## HfTi2N3 (C2/m), biaxially strained by -3% in the (001) plane
PBE results
electronic density of states near the Fermi level (within about 0.4 eV): 0.375 states/eV per atom
strain energy: 32.62 meV/atom
average in-plane stress (tensile positive): -17.58 GPa

## layered alpha-LiAlO2, biaxially strained by +1.2% in the (0001) plane
PBEsol results
strain energy: 3.173 meV/atom
average in-plane stress (tensile positive): 5.646 GPa

## beta-NiAs2
PBE results
mass per unit volume: 6.907 g/cm³
average nearest-neighbour interatomic distance: 2.366 Å
lattice parameter a: 4.792 Å
b-axis length: 5.836 Å
unit-cell parameter c: 3.585 Å
avg. NN distance at the Ni site (6 neighbors): 2.393 Å
experiment: density 7.091 g/cm³ (rammelsbergite, 300 K), a = 4.758, b = 5.795, c = 3.544 Å (diffraction, on the paper's own axes)

## AlB7N8 (Cm), external pressure of 1 GPa
HSE06@PBE results
computed band gap Eg: 3.25 eV

## hexagonal La2O3 (P-3m1)
HSE06@PBE results
computed band gap Eg: 5.72 eV
experiment: band gap 5.34 eV (optical spectra)

## SmCa (P4/mmm)
PET-OMat-S (machine-learned potential) results
wavenumber of the lowest-lying optical phonon at the Brillouin zone centre (negative if imaginary): 106.5 cm⁻¹

## 4H-Ag (P63/mmc)
PBEsol results
remark: without LO-TO splitting
highest optical phonon frequency at Γ: 178 cm⁻¹

## AlB5P6 (P-62m), external pressure of 6 GPa
PBE+D4 results
remark: doubtful
electronic density of states near the Fermi level (within about 0.4 eV): 0.117 states/eV per atom